formula  space group  experiment  functional  remark  refr. index  optical birefringence
rhombohedral perovskite PrAlO<sub>3</sub>  -  -  DFT-PBE  of the electrons alone, at long wavelengths  2.15  0.0260
KTiO(AsO<sub>4</sub>)  Pna2<sub>1</sub>, orthorhombic  size of the birefringence = 0.0863 (at 1064 nm)  revPBE+D3  of the electrons alone, at long wavelengths  1.95  0.139